Simulation summary

Formula; Symmetry; Case; Theory; Remark; Result; experiment
IrPt3; Pm-3m; -; PBEsol; doubtful: it includes the strain energy of another functional's geometry; ΔE_mix vs. Fm-3m Pt and Fm-3m Ir 84.81 meV per atom; -
Heusler LiAg2In; -; Lu on the Ag site (LuAg), 1 in 16; PET-MAD-S 1.6 (machine-learned potential); -; energy of substitution 0.0 eV; -
Zn8Se2Te5S; Pm; -; PBE; -; "average distance from Te to its 4 nearest neighbors 2.640 Å; average distance from S to its 4 nearest neighbors 2.438 Å"; -
NbTi3O8; Cmmm; neutral Ti vacancy (VTi) (site 1 of 2), 24-atom cell; r²SCAN; -; "average outward displacement of the defect's nearest neighbors 0.173 Å; largest atomic shift in the host crystal 0.255 Å"; -
CdHg2Zn3Se3Te3; P31m; -; Stillinger-Weber (force field); -; "polycrystalline shear wave velocity 1.769 km/s; θD^el 195.2 K"; -
PbAlS2F; P4/mmm; neutral Pb-on-S antisite, 30-atom cell; PBEsol; -; "average outward displacement of the defect's nearest neighbors 0.178 Å; largest atomic shift in the host crystal 0.178 Å"; -
Bi2InSbTe6; Pm; two-dimensional crystal, 2 layers; r2SCAN+D3(BJ); doubtful; VBM depth below vacuum 5.5 eV; -
RuS2; Pnnm; -; PET-OMat-S+D3(BJ) (machine-learned potential); -; V/N 15 A^3/atom; RuS2 (Pa-3): volume 14.72 Å³/atom (diffraction)
GaP; -; (110)-oriented surface, 3.8 Å film; LDA; -; calculated bandgap energy 1.7 eV; bulk GaP (zincblende, F-43m): band gap 2.25 eV (300 K)
HfSiC2; P3m1; -; SevenNet-0 (machine-learned potential); -; V/N 13 A^3/atom; -
Ga2TeSe; R3m; sheet, 3 layers; PBEsol; -; calculated bandgap energy 0.5 eV; GaTe0.5Se0.5 (alloy, monoclinic, C2/m): band gap 1.8 eV (nanostructure, photoluminescence)
In2GaAs3; P3m1; -; MACE-MPA-0 (machine-learned potential); -; formation energy per atom -0.3 eV atom⁻¹; -
TiW2; Cmmm; (010)-oriented surface, 13.5 Å film; rev-vdW-DF2; -; DOS within ~0.2 eV of EF 1.056 states/eV per atom; -
YCl3; C2/m; sheet, 2 layers; PBE+D3(BJ); doubtful; conduction-band effective mass 1.37 m_0; -
InGaSeTe; R3m; sheet, 1 layer; r²SCAN; doubtful; VBM depth below vacuum 6.1 eV; -
sphalerite (ZnS); -; (110)-oriented surface, 15.4 Å film; PBE; -; EA 3.9 eV; electron affinity 3.8 eV ((110) face, photoemission ionisation energy minus band gap)
Ti3Te4; C2/m; (001)-oriented surface, 12.4 Å film; PBE; -; surface formation energy 0.8 J/m2; -
PtNiAl3; Cm; Zn on the Al site (ZnAl) (next to 6 Al, 2 Ni and 3 Pt), under -0.5% of biaxial strain in the (11-20) plane, 1 in 18; PBEsol; -; DOS within ~0.4 eV of EF 0.254 states/eV per atom; -
InAsCrO6; P312; -; PW91; doubtful: it includes the strain energy of another functional's geometry; mixing enthalpy with respect to P-31m In2CrO6 and P-31m As2CrO6 -25.65 meV per atom; -
Sn3Si4Ge7; I-4m2; neutral antisite Ge on the Si sublattice (GeSi) (site 2 of 2), 28-atom cell, from the pure elements; PBE; doubtful; energy of formation -0.1 eV; -
CdSnO3; -; film with its surfaces parallel to the (0001) planes, about 15 Å thick (on the ordered crystal's own axes), with Mg for the outermost Cd; HSE06@PBE; -; calculated bandgap energy 3.3 eV; -
LiCaSb; P4/nmm; Se on the Sb site (SeSb), under +1% of biaxial strain in the (001) plane (on the ordered crystal's own axes), 1 in 8; PET-OMat-S+D3(BJ) (machine-learned potential); -; energy of substitution -0.7 eV; -
As2Se3; -; two-dimensional crystal; vdW-DF2; -; EA 4.5 eV; -
Te2As2S; C2/m; (010)-oriented surface, 3.9 Å film; PBE; -; surface formation energy 0.1 J/m2; -
MgCdSe2; I-42d; (110)-oriented surface, 12.7 Å film; PBE0@PBE; -; VBM depth below vacuum 7.0 eV; -
chalcopyrite AgAlS2; -; -; PBE; -; εs 8; -
GaAl3PAs3; Cm; (010)-oriented surface, 4.0 Å film; PBE; -; surface formation energy 0.6 J/m2; -
wurtzite CdS; -; neutral S vacancy (VS), 36-atom cell; PW91; -; "calculated max. energy gap near EF 1.590 eV; calculated HOMO-LUMO gap 1.590 eV"; undoped CdS (wurtzite, P63mc): band gap 2.5 eV
CdSiAs2; R3m; (11-20)-oriented surface, 4.2 Å film; PBE; -; calculated bandgap energy 1.0 eV; bulk CdSiAs2 (I-42d): band gap 1.55 eV
Ir2ZnSi2; P-3m1; neutral Si vacancy (VSi), 30-atom cell; PBE; -; "average outward displacement of the defect's nearest neighbors 0.353 Å; largest atomic shift in the host crystal 0.876 Å"; -
KLi4NbO5; P-1; neutral antisite Li on the Nb sublattice (LiNb), 44-atom cell; r²SCAN; -; "average outward displacement of the defect's nearest neighbors 0.013 Å; largest atomic shift in the host crystal 0.395 Å"; -
MgZn4O5; I4/mmm; (110)-oriented surface, 8.5 Å film; B3LYP; -; EA 2.9 eV; Zn0.8Mg0.2O (P63mc): electron affinity 3.7 eV (film, UPS and UV-vis Tauc gap)